triclinic Hf2ZrSnS8 (space group P-1, #2), C2/m-ordered / SevenNet-l3i5+D3(BJ) (machine-learned potential) / volume: 21.9 Å^3/atom
tetragonal U2CoC2 (space group I4/mmm, #139) / PBEsol / volume: 13.4 Å^3/atom
trigonal SrIr2O6 (space group P-31m, #162) / r2SCAN / volume: 14.1 Å^3/atom
monoclinic Hf3ZrC2 (space group Pm, #6), -2% strain applied along the [010] axis / r2SCAN / volume: 16.4 Å^3/atom
Hf2Ni2AlAs (space group I-42d) / HSE06 / volume: 16.7 Å^3/atom
AlW3 (space group Immm) / EAM (force field) / volume: 16.5 Å^3/atom
monoclinic Ca2AgSbS4 (space group P2/m, #10) / MACE-MPA-0 (machine-learned potential) / volume: 22.8 Å^3/atom
cubic WMg6 (space group Fm-3m, #225) / revTPSS / volume: 21.7 Å^3/atom
monoclinic C3H3BrN2O3 (space group P21/m, #11), -1% equibiaxial strain in (001) / rVV10 / volume: 11.5 Å^3/atom
cubic Zn2La (space group Fd-3m, #227) / PBEsol / volume: 20.1 Å^3/atom; vs measured: Zn2La (Imma): volume 23.00 Å³/atom (diffraction)
Zr3W3C5 (space group Cm), -1% biaxial strain in the (001) plane / PBEsol / volume: 12.1 Å^3/atom
Sr3BiO6 (space group R-3), -1% uniaxial strain along [0001] / PBEsol / volume: 16.3 Å^3/atom
triclinic C8H6N2O2S4 (space group P-1, #2), at 4 GPa / r2SCAN+D3(BJ) / volume: 10.3 Å^3/atom; vs measured: C8H6N2O2S4 (P-1) at ambient pressure: volume 12.81 Å³/atom (298 K, diffraction)
CoRu5Sn6 (space group C2/m), +2.4% biaxial strain in the (001) plane / r2SCAN (remark: doubtful) / volume: 19.8 Å^3/atom
monoclinic CaGa4O7 (space group C2/c, #15) / GFN1-xTB (tight binding) / volume: 13.3 Å^3/atom; vs measured: volume 13.36 Å³/atom (diffraction)
orthorhombic RbZnAuTe2 (space group Cmme, #67) / r2SCAN / volume: 33.7 Å^3/atom